{"formula": "L12 Pt3Sn", "xc": "LDA", "DOS within ~0.2 eV of EF [states/eV per atom]": 0.297, "Fermi-surface average of vF [10⁵ m/s]": 3.096}
{"formula": "Ca2N", "sg": "R-3m", "xc": "PBEsol", "DOS within ~0.2 eV of EF [states/eV per atom]": 0.299, "Fermi-surface average of vF [10⁵ m/s]": 4.594, "directionally averaged bare plasma frequency [eV]": 2.688, "basal-plane Drude plasma energy ħω_p [eV]": 3.222, "Drude plasma frequency for light polarized along c [eV]": 0.954, "ρ0λ averaged over transport directions [10⁻¹⁶ Ω m²]": 31.50, "expt.": "plasma energy 2.78 eV (Drude-Lorentz fit to reflectivity)"}